Simulation summary

Crystal, Symmetry, experiment, Theory, Volume [Å^3/atom]
rubidium tantalate (RbTaO₃), "Amm2, no. 38", RbTaO3 (C2/m): volume = 16.53 Å³/atom (diffraction), PBE, 14